compound  space group  case  functional  remark  result  experiment
orthorhombic BaTiO$_{3}$  C222$_{1}$  substitutional Li on the Ti site (LiTi) (site 1 of 2), site fraction 1/6  HSE06 hybrid DFT  doubtful: it includes the strain energy of another functional's geometry  substitution energy 11.56 eV  -
tetragonal Rb$_{2}$NbCl$_{4}$Br$_{2}$  I4/mmm  -  SG4  -  energy of formation -1.51 eV per atom  -
PbHfO3  R-3c  -  ωB97X  doubtful: the step to a band edge, which was taken from another method's bands, may not hold here  calculated band gap 8.57 eV  PbHfO3 (perovskite, Pbam): band gap 3.4 eV (optical measurement)
calcium titanate-type MgAl$_{2}$O$_{4}$  -  -  PBE0  -  calculated widest gap near the Fermi level 7.942 eV; calculated gap between filled and empty levels 7.942 eV  -
tetragonal ordered Mg$_{0.8}$Zn$_{0.2}$Ag(110) surface  P4/mmm  9.2 Å thick  HSE12  doubtful  density of states within about 0.2 eV of the Fermi level 0.277 states/eV per atom  -
orthorhombic Rb$_{2}$ZnPo$_{2}$  Ibam  substitutional Ga on the Zn site (GaZn), site fraction 1/6  HSE06 hybrid DFT  doubtful: it includes the strain energy of another functional's geometry  substitution energy 0.89 eV  -
Mg2Pb3S4Se  R-3m  -  HSE06 hybrid DFT  -  volume 23.4 Å³ per atom  -
B2 Ba1 Be2 F2 O6 Zn1  P-3, No. 147  -  SevenNet-0 (machine-learned potential)  -  bulk modulus 89 GPa  -